First-principles data

According to PBEsol, cubic LiVPtZn in F$\bar{4}$3m, #216 has a compression modulus of 158 GPa.
At the HSE06 level, tetragonal Cr$_2$FeGaN in P4/mmm, #123 (remark: doubtful) shows a compression modulus of 119 GPa.
According to BEEF-vdW, H2Mg2O3 in P-3m1 has a compression modulus of 45 GPa.
At the PBE0 level, RbHSe in P21/m shows a compression modulus of 11 GPa.
At the r2SCAN level, cubic CaB$_6$ (calcium hexaboride) in Pm$\bar{3}$m, #221 shows a compression modulus of 155 GPa. Experiment gives CaB6 (Pm-3m) a bulk modulus of 170 GPa (powder, synchrotron XRD in a diamond anvil cell at room temperature).
According to r2SCAN, monoclinic Y$_3$ScAl$_4$O$_{12}$ in Pm, #6 has a compression modulus of 215 GPa.
According to PET-OMat-S (machine-learned potential), orthorhombic Ga$_4$N$_3$P in Amm2, #38 has a compression modulus of 123 GPa.
At the PET-OMat-S (machine-learned potential) level, La5Ga2Sn in I4/mcm shows a compression modulus of 39 GPa.
According to PET-OMat-S (machine-learned potential), tetragonal La$_2$CoPtGa$_4$Al$_8$ in I4/mmm, #139 has a compression modulus of 84 GPa.
At the PET-OMat-S (machine-learned potential) level, hexagonal YFe$_3$Ni$_2$ in P6/mmm, #191 shows a compression modulus of 99 GPa.
At the SOGGA level, trigonal In$_2$Al$_4$As$_5$Sb in P3m1, #156 shows a compression modulus of 64 GPa.
At the r2SCAN level, trigonal CsGeO$_6$Br in P312, #149 shows a compression modulus of 64 GPa.
According to PBEsol, orthorhombic Pd$_3$Cu$_3$Sn$_2$ in Pmmm, #47 has a compression modulus of 158 GPa.
At the r2SCAN level, rhombohedral InGa$_2$BP$_4$ in R3m, #160 shows a compression modulus of 89 GPa.
According to PET-OMAD-S (machine-learned potential), trigonal Hf$_2$O in P$\bar{3}$m1, #164 has a compression modulus of 166 GPa.
At the PET-OMAD-S (machine-learned potential) level, triclinic CuAgZnBr$_4$ in P1, #1 (P1 atomic arrangement with 67% mixed pairs) shows a compression modulus of 21 GPa.